compound & symmetry & system & functional & remark & volume [Å³ per atom] & observed \\
\hline
Ag & - & biaxially strained by +1.5% in the (111) plane & SCC-DFTB (tight binding) & - & 19.5 & unstrained Ag (Fm-3m): volume 17.06 Å³/atom (diffraction) \\
monoclinic ScAg5 intermetallic & C2/m, No. 12 & biaxially strained by +1% in the (010) plane & HSEsol & - & 17.5 & - \\
monoclinic barium lead tungsten oxide (Ba2PbWO6) & C2/m, No. 12 & - & optB88-vdW & - & 16.5 & - \\
tetragonal Ta5WCo4 intermetallic & P4/mmm, No. 123 & 3 GPa & PET-OMat-S (machine-learned potential) & - & 14.9 & - \\
orthorhombic tin lead silicide (Sn5Pb3Si2) & Imm2, No. 44 & - & SCAN & - & 33.4 & - \\
hexagonal molybdenum gallium carbide (Mo2GaC) & P-6m2, No. 187 & - & DFT (r2SCAN) & - & 13.1 & - \\
rhombohedral Ca1 O8 Rb2 Se2 & R-3m, No. 166 & biaxially strained by -1.5% in the (0001) plane & DFT (r2SCAN) & - & 15.3 & - \\
zeta phase FeZn13 & - & - & DFT (LDA) & - & 12.8 & volume 14.66 Å³/atom (293 K, diffraction) \\
tetragonal lanthanum hafnium rhodium germanide (La2HfRh4Ge3) & P-4m2, No. 115 & - & DFT (PBEsol) & - & 18.7 & - \\
cubic Ru2FeAl intermetallic & Fm-3m, No. 225 & biaxially strained by -0.8% in the (110) plane & DFT (PBEsol) & not the ground state & 12.7 & - \\
rhombohedral Ga5 In2 P1 Sb6 & R3m, No. 160 & - & CHGNet 0.3.0+D3(BJ) (machine-learned potential) & doubtful: it relaxed to a cell whose proportions differ from the given one's by over 8% & 28.3 & - \\
tetragonal La2Pt3ZnSn4 intermetallic & P-4m2, No. 115 & biaxially strained by +1.5% in the (001) plane & SevenNet-l3i5 (machine-learned potential) & - & 23.5 & - \\
ZrCoGe & Pnma & -1% uniaxial strain along [010] & PET-OMAD-S (machine-learned potential) & - & 15.0 & - \\
tetragonal niobium manganese chromium boride (Nb4MnCrB4) & P4/m, No. 83 & - & rev-vdW-DF2 & - & 11.3 & - \\
orthorhombic ordered ZnSe0.25S0.25Te0.5 & Aem2, No. 39 & - & optPBE-vdW & - & 25.8 & - \\
monoclinic C1 Cl3 F3 Si1 & C2/m, No. 12 & - & BEEF-vdW & - & 22.1 & volume 21.24 Å³/atom (diffraction) \\